Simulation summary

Measurements on GaAs (F-43m) find a volume of 22.59 Å³/atom (diffraction). At the GGA-PBEsol level, GaAs in P4_2/mnm shows a cell volume per atom of 23.9 A^3/atom.